Simulation summary

When MgLa2TaO6 (magnesium lanthanum tantalum oxide) (R-3, rhombohedral) is calculated with PET-OMat-S (machine-learned potential), the lowest optical phonon at the zone centre (negative if imaginary) is 61.36 cm⁻¹.
We ran r2SCAN+rVV10 on CI3F (Pnma, orthorhombic) (at 3 GPa) and found that its volume is 27 Å³ per atom.
We ran rMS-RPBEl on RbIn2TlSe4 (rubidium indium thallium selenide) (P-6m2, hexagonal) and found that its volume is 29 Å³ per atom.
We ran rigid-ion Morse (force field) on rutile stannic oxide (P4_2/mnm, tetragonal) and found that its volume is 12 Å³ per atom. Experiment gives it a volume of 11.92 Å³/atom (diffraction).
We ran HSE06 on Mg2HgS2Se (R3m, rhombohedral) and found that its computed smallest direct gap is 1.616 eV.
We ran DD-r2SCANH on indium monosulfide (P6_3/mmc, hexagonal) (at 4 GPa) and found that its computed smallest direct gap is 2.168 eV. When InS (β, orthorhombic) at ambient pressure is measured, the smallest direct gap is 2.58 eV.
When Hf2VGe2 (hafnium vanadium germanide) (P4/mbm, tetragonal) is calculated with PBEsol, the lowest optical phonon at the zone centre (negative if imaginary) is 74.75 cm⁻¹.
When Co3Ni2 intermetallic (R-3m, rhombohedral) is calculated with MACE-MPA-0 (machine-learned potential), the bulk modulus is 205 GPa.
We ran r2SCAN on Au2Cu3NiGa2 intermetallic (Amm2, orthorhombic) and found that its elastic Debye temperature is 227.3 K.
When Zr2CrN (P63/mmc) is calculated with r2SCAN (remark: not the ground state), the net moment is 0.6 μB per atom.
When Ti2CoPd2Si4 (titanium cobalt palladium silicide) (P-3m1, trigonal) is calculated with r2SCAN, the bulk modulus is 157 GPa.
When V2NbGa2 intermetallic (P4/mbm, tetragonal) (-2.4% uniaxial strain along [110]) is calculated with HSE06, the density of states within about 0.2 eV of the Fermi level is 0.359 states/eV per atom, the energy relative to the unstrained cell is 6.824 meV/atom and the uniaxial stress, positive in tension is -6.246 GPa.
We ran HSE06 on MnCo2B4 (manganese cobalt boride) (Immm, orthorhombic) (spins up-down-up-down) and found that its net moment is 0.0 μB per atom.
When TaW2B4 (tantalum tungsten boride) (Immm, orthorhombic) (+2.25% shear strain between [100] and [010]) is calculated with r2SCAN (remark: doubtful: the differences between the cells may be largely numerical noise or rounding), the reflectance at 589 nm is 68.35 %, the refractive index at 589 nm is 2.764, the extinction coefficient at 589 nm is 4.557, the refractive index at 193 nm is 2.181 and the extinction coefficient at 193 nm is 2.267.
When NiScNSe (P4/mmm, tetragonal) is calculated with PBEsol, the energy of formation is -0.7 eV per atom.
When PtTaSe2Te2 (P-3m1, trigonal) is calculated with vdW-DF-C09, the bulk modulus is 52 GPa.
We ran r2SCAN on Hf3Mo4N7 (hafnium molybdenum nitride) (C2/m, monoclinic) (on the lattice of Hf3V4N7) and found that its computed band gap is 0.0 eV.
When alpha-niobium dioxide (I4_1/a, tetragonal) is calculated with PBEsol+DMFT, the largest lasting moment of a d shell in the paramagnet is 0.042 μB and the largest instantaneous moment of a d shell is 1.397 μB.
When GdCoAl4 intermetallic (Cmcm, orthorhombic) is calculated with PBEsol, the density is 5.309 g/cm³, the mean distance to the nearest neighbour is 2.527 Å, the lattice constant a is 4.036 Å, the lattice constant b is 15.47 Å, the lattice constant c is 6.493 Å and the mean distance from the Gd site to its 15 nearest neighbours is 3.146 Å.
When Zr2InN (P63/mmc) (-0.5% uniaxial strain along [0001]) is calculated with HISS, the density of states within about 0.2 eV of the Fermi level is 0.336 states/eV per atom, the energy relative to the unstrained cell is 0.183 meV/atom and the uniaxial stress, positive in tension is -1.013 GPa.
When TaMnIrNi intermetallic (Pmmm, orthorhombic) is calculated with PBEsol, the Young's modulus (Hill average) is 328.3 GPa, the Poisson's ratio (Hill average) is 0.269, the longitudinal speed of sound in a polycrystal is 5.160 km/s, the transverse speed of sound in a polycrystal is 2.901 km/s and the elastic Debye temperature is 407.2 K.
When H3Se2 (P1, triclinic) is calculated with HSE06+D3(BJ), the computed band gap is 3.5 eV.
We ran PET-MAD-S 1.6 (machine-learned potential) on Ba2Cu4Sn3Bi intermetallic (P-4m2, tetragonal) (+1% biaxial strain in the (100) plane) and found that its volume is 24 Å³ per atom.
When AlGaMgSe2TeS (P1, triclinic) is calculated with PBEsol, the lattice constant a is 6.698 Å, the lattice constant b is 8.240 Å, the lattice constant c is 10.62 Å, the density is 4.032 g/cm³ and the mean distance to the nearest neighbour is 2.397 Å.
When Fe3CoMn2 (C2/m) (+0.8% biaxial strain in the (001) plane) is calculated with HSE06, the computed band gap is 0.0 eV.
We ran r2SCAN+D3(BJ) on C3H5AuClN (P2_1/m, monoclinic) (remark: doubtful) and found that its mean electron mass is 2.34 electron masses.
When Ca5Mn5O13 (P4/m) is calculated with PET-OMat-S (machine-learned potential) (remark: not the ground state), the volume is 12 Å³ per atom.
When CrIr3Ru2 (Amm2) is calculated with MACE-MPA-0 (machine-learned potential), the volume is 14 Å³ per atom.
We ran r2SCAN-L on ScIn3AlN5 (scandium indium aluminum nitride) (R3m, rhombohedral) and found that its volume is 14 Å³ per atom.
When C16H8Se3 (P2_12_12_1, orthorhombic) is calculated with PBE0-1/3, the computed smallest direct gap is 4.739 eV.
When Mo3NbSSe7 (P3m1, trigonal) (+0.8% biaxial strain in the (0001) plane) is calculated with r2SCAN+rVV10, the density of states within about 0.4 eV of the Fermi level is 0.217 states/eV per atom, the energy relative to the unstrained cell is 1.827 meV/atom and the mean in-plane stress, positive in tension is 1.754 GPa.
We ran r2SCAN on Pd4Cu3Sn2 intermetallic (C2/m, monoclinic) and found that its density of states within about 0.2 eV of the Fermi level is 0.269 states/eV per atom.